DFT results

* ordered In0.5Ga0.5S, freestanding sheet: DFT-PBE nearest-neighbor distance averaged over all atoms 2.402 Å, thickness d from the bottommost to the topmost atom 4.936 Å, cell length a 6.521 Å, average distance from In to its 4 nearest neighbors 2.583 Å, average distance from Ga to its 4 nearest neighbors 2.430 Å
* Hf2InN3 (Immm, #71): PET-OMat-S (machine-learned potential) cell volume per atom 12.2 Å³/atom
* 1T-TaSe2 (P-3m1): PBE+D3(BJ) ΔE_f -0.80 eV/atom
* TiC2O6 (C222, #21): DFT-PBE cell volume per atom 11.7 Å³/atom
* NiAs-type PtSb (P6_3/mmc, #194): DFT-PBE density of states N(E) averaged over approximately E_F ± 0.2 eV 0.477 states/eV per atom, Fermi velocity averaged over the Fermi surface 7.473 10⁵ m/s
* K4ZnAs2 (R-3m, #166): DFT-r2SCAN cell volume per atom 36.4 Å³/atom; vs measured: volume 36.67 Å³/atom (293 K, diffraction)
* 1T-SnS2, freestanding sheet, thickness 1 layer: PBE+D3(BJ) nearest-neighbor distance averaged over all atoms 2.587 Å, thickness d from the bottommost to the topmost atom 2.972 Å, cell length a 3.668 Å
* NaLi3Cl4 (Pm-3m): PET-OMat-S (machine-learned potential) cell volume per atom 18.8 Å³/atom
* Ge6Si (C2/m, #12), point defect Ga_Si, 16.7% Ga doping: rSCAN theoretical largest energy gap near the Fermi level 0.367 eV, theoretical E_LUMO − E_HOMO 0.000 eV
* 3C-Ag(001) surface, 12.2 Å slab: DFT (LDA) (remark: doubtful: it includes the strain energy of another functional's geometry) γ_surf 1.26 J/m^2; vs measured: Ag (Fm-3m): mean surface energy 1.14 J/m²
* CoNi4Si10 (Immm, #71), neutral point defect Va_Ni (site 1 of 2), 30-atom simulation cell: DFT (LDA) density of states N(E) averaged over approximately E_F ± 0.4 eV 0.284 states/eV per atom
* Nb3V3As2 (R32, #155): PET-OMAD-S (machine-learned potential) cell volume per atom 14.7 Å³/atom
* Sn2S3Te (P3m1), neutral Te-on-Sn antisite (next to 3 S and 3 Te), 24-atom cell: r²SCAN+D3(BJ) mean outward displacement of first-shell atoms from the defect site 0.075 Å, largest displacement magnitude among host-lattice atoms 0.080 Å
* rhombohedral Bi2Se3 (R-3m), sheet, 3 layers: DFT-r2SCAN E_vac − E_CBM 5.04 eV
* Na4Li2MnCl8 (I4/mmm): MACE-MPA-0 (machine-learned potential) (remark: doubtful: the cell and its end members may not have kept one structure) mixing enthalpy with respect to Fm-3m Na6MnCl8 and Fm-3m Li6MnCl8 21.00 meV per atom
* ordered Ga0.5Al0.5Sb(11-20) surface (P3m1, #156), 11.0 Å slab: PBE0@PBE theoretical lowest direct band-gap energy E_dir 2.157 eV